rVV10 predicts that PtV$_2$S$_6$ [No. 12] (uniaxial strain ε = -1% along [010]) has a cell volume per atom of 18.1 Å3/atom.
PBEsol gives TlSbTe$_2$ (thallium antimony telluride) [No. 166] a cell volume per atom of 32.4 Å3/atom. In the lab, it shows a volume of 32.93 Å³/atom (diffraction).
HSE06 gives Pb$_2$CdSn$_2$S$_5$ [No. 166] (-0.5% (0001) biaxial strain) a cell volume per atom of 24.3 Å3/atom.
PBEsol predicts that La4FeCuCo2Ge8 [Cm] (at 2.5 GPa) has a cell volume per atom of 18.5 Å3/atom.
LDA gives hcp Ar [P63/mmc] a cell volume per atom of 30.0 Å3/atom.
HSE06 predicts that Li$_3$AsO$_4$ (lithium arsenate) [No. 218] (+3% (001) biaxial strain) has a cell volume per atom of 10.7 Å3/atom.
PET-OMat-S (machine-learned potential) predicts that UZn2P2O10 [C2/m] has a cell volume per atom of 13.3 Å3/atom.
PBEsol predicts that Mn$_2$FeAs [No. 216] (+2% (110) biaxial strain) (remark: doubtful) has a cell volume per atom of 11.4 Å3/atom.
r²SCAN gives Ba2Ru2O7 [Fd-3m] a cell volume per atom of 13.8 Å3/atom.
MACE-MPA-0 (machine-learned potential) predicts that cubic BaSnO3 [Pm-3m] has a cell volume per atom of 14.6 Å3/atom. In the lab, it shows a volume of 13.87 Å³/atom (diffraction).
mBEEF gives Ti$_2$Mo$_2$Ru [No. 139] a cell volume per atom of 15.0 Å3/atom.
PBEsol predicts that ordered Zr$_{0.5}$Hf$_{0.5}$S$_{1.75}$Se$_{0.25}$ [No. 8] (at 4 GPa) has a cell volume per atom of 21.0 Å3/atom.
rMS-RPBEl predicts that pyrite palladium diselenide (at 4 GPa) has a cell volume per atom of 19.2 Å3/atom. As measured, PdSe2 (Pbca) at ambient pressure has a volume of 21.20 Å³/atom (diffraction).
PBEsol predicts that zeta-Fe2N-type CV$_2$ (uniaxial strain ε = -1% along [100]) has a cell volume per atom of 10.6 Å3/atom. In the lab, unstrained CV2 (Pbcn) shows a volume of 10.99 Å³/atom (diffraction).
HSE06 predicts that GaTaO$_4$ (gallium tantalate) [No. 44] has a cell volume per atom of 10.9 Å3/atom.
r²SCAN predicts that Ce$_2$O$_2$Cl$_5$ [No. 65] (-2.25% (010) biaxial strain) has a cell volume per atom of 26.2 Å3/atom.
MACE-MPA-0 (machine-learned potential) gives rock-salt tantalum carbide (uniaxial strain ε = -0.8% along [110]) a cell volume per atom of 11.1 Å3/atom. Experiment gives unstrained TaC (Fm-3m) a volume of 11.04 Å³/atom (diffraction).
rev-vdW-DF2 predicts that Sn$_3$SSe$_3$Te$_2$ [No. 156] has a cell volume per atom of 27.5 Å3/atom.
HISS+SOC gives Ag (silver) [No. 166] a cell volume per atom of 17.7 Å3/atom. As measured, Ag (Fm-3m) has a volume of 17.06 Å³/atom (diffraction).
r²SCAN predicts that La$_2$NiZn$_3$ [No. 25] has a cell volume per atom of 21.9 Å3/atom.
vdW-DF3-opt2 gives CdO (cadmium oxide) [No. 186] (at 16 GPa) a cell volume per atom of 13.6 Å3/atom. In the lab, CdO (Fm-3m) at ambient pressure shows a volume of 12.94 Å³/atom (diffraction).
rSCAN gives CsCl-type NiGa a cell volume per atom of 11.9 Å3/atom. Measurements on it find a volume of 12.02 Å³/atom (diffraction).
PET-MAD-S 1.6 (machine-learned potential) predicts that ordered In$_{0.75}$Al$_{0.25}$B$_2$ [No. 191] has a cell volume per atom of 11.0 Å3/atom.
GFN1-xTB (tight binding) predicts that In$_7$As$_5$Sb$_2$ [No. 160] has a cell volume per atom of 29.9 Å3/atom.
HSE06 gives CuAgGa$_4$As$_2$Te$_4$ [No. 21] (at 8 GPa) a cell volume per atom of 24.1 Å3/atom.
BEEF-vdW predicts that Au4B4TeSSe6 [P1] has a cell volume per atom of 20.0 Å3/atom.
PBEsol gives GeSi$_5$ [No. 156] (uniaxial strain ε = -2.4% along [11$\bar{2}$0]) a cell volume per atom of 20.1 Å3/atom.
MACE-MPA-0+D3(BJ) (machine-learned potential) gives 4H-tin disulfide a cell volume per atom of 22.2 Å3/atom.
PET-MAD-S 1.6 (machine-learned potential) predicts that Li7Al3 [C2/m] has a cell volume per atom of 16.4 Å3/atom.
MACE-MPA-0 (machine-learned potential) gives CoRuP$_2$ [No. 11] (uniaxial strain ε = +1% along [010]) a cell volume per atom of 12.7 Å3/atom.
PBEsol gives Pt$_5$NiGe$_3$ [No. 38] (at 3 GPa) a cell volume per atom of 14.5 Å3/atom.
B3PW91 predicts that tetragonal GeS2 [I-42d] has a cell volume per atom of 25.0 Å3/atom. In the lab, it shows a volume of 22.88 Å³/atom (diffraction).